CuC10O2N2H8S2 (P-1): calculated and measured properties

Volume. Experiment gives 10.94 Å³/atom (150 K, diffraction). Calculations give 10.57 Å³/atom with r2SCAN+rVV10.